PBE predicts that a 2D sheet of ordered In0.5Ga0.5S has an electron band mass of 0.24 mₑ. AM05 predicts that Hf2 O8 Sn1 Zr1 in P-42m has a theoretical minimum direct band gap of 3.797 eV. As measured, unstrained Cs2SnI6 (Fm-3m) has a volume of 43.67 Å³/atom (293 K, diffraction). PET-OMat-S (machine-learned potential) predicts that vacancy-ordered double perovskite cesium hexaiodostannate(IV) (uniaxial [111] strain of -1.5%) has a volume per atom of 49 Å^3/atom. Measurements on unstrained HfSe2 (1T, P-3m1) find a smallest direct gap of 2.02 eV (reflectivity). LDA (VWN) gives 1T-HfSe2 in P-3m1 (+1.6% biaxial strain in the (0001) plane) a theoretical minimum direct band gap of 1.134 eV. LDA gives ScAlO3 in C2/m a theoretical minimum direct band gap of 4.253 eV. PBE+D3(BJ) gives Mo2S3Se in C2/m a shortest center-to-vertex distance in the S coordination polyhedron of 2.396 Å and a longest S bond length in the first coordination shell of 2.404 Å. LDA predicts that ordered Mo0.25W0.75S2 in Imm2 has a hole eff. mass (directional harmonic avg.) of 0.619 mₑ. PBE predicts that YAlB2N4 in Pm has a mass density of 3.792 g/cc, a mean nearest-neighbor separation of 1.626 Å, a unit-cell edge length a of 4.828 Å, a unit-cell edge length b of 2.821 Å, a c-axis length of 6.226 Å and a conventional unit cell angle β of 92.10 degrees.